Calculated properties

(001)-oriented eta-AuSn4 surface (Ccce, orthorhombic), thickness t = 13.1 Å
functional: PBEsol
work function: 4.3 eV

NiO (R-3m, rhombohedral), Ga-on-Ni substitution (Ga_Ni), on 1 of 14 sublattice sites
functional: PBE+U
remark: doubtful: the moment doesn't fit the electron count, so bands are partly filled on this k-mesh
calculated largest gap near EF: 2.567 eV
calculated HOMO-LUMO energy gap ΔEHL: 0.000 eV
experimental value: undoped NiO (R-3m): band gap 4.0 eV (powder, O K-edge x-ray emission and absorption)

Mo4S5SeTe2 (Cm, monoclinic)
functional: MACE-MPA-0+D3(BJ) (machine-learned potential)
softest optical mode frequency at q = 0 (negative if unstable): 62.95 cm⁻¹

W4S7Se (P3m1), Sb substituting for Se, 1 in 4
functional: r2SCAN+D3(BJ)
remark: doubtful: the moment doesn't fit the electron count, so bands are partly filled on this k-mesh
net spin magnetization integrated over the cell: 0.871 Bohr magnetons
maximum atom-resolved spin moment: 0.107 Bohr magnetons